When unstrained RhSn (P213) is measured, the volume is 16.90 Å³/atom (diffraction). When B20 RhSn (uniaxial strain ε = -0.5% along [110]) is calculated with DFT (LDA), the cell volume per atom is 16.5 Å³ per atom. When titanium orthosilicate (TiSiO4) [P2/c] is calculated with DFT-PBEsol (remark: doubtful), the hole effective mass (harmonic mean over directions) is 1.679 m_e. When zinc-blende SiGe [F-43m] (+3.6% biaxial strain in the (110) plane) is calculated with PET-MAD-S 1.6 (machine-learned potential), the lowest zone-center optical phonon frequency (negative if imaginary) is 377.8 1/cm. When Cu2STe [P3m1] is calculated with PET-OMAD-S (machine-learned potential), the incompressibility is 75 GPa. When Pb2HfSnO6 [P4mm] (on the lattice of Pb2TiSnO6) is calculated with DFT-PBEsol, the hole effective mass (harmonic mean over directions) is 0.689 m_e. We ran DFT (LDA) on SnSeTe [P3m1] (2 GPa) and found that its DOS(EF) is 0.500 states/eV per atom and its average band velocity magnitude at EF is 8.013 10⁵ m/s. When NaFeS2O8 [C2/m] is calculated with DFT-PBEsol, the cell volume per atom is 12.5 Å³ per atom. We ran PET-MAD-S 1.6 (machine-learned potential) on TiTa [R-3m] and found that its formation enthalpy is 0.11 eV atom⁻¹.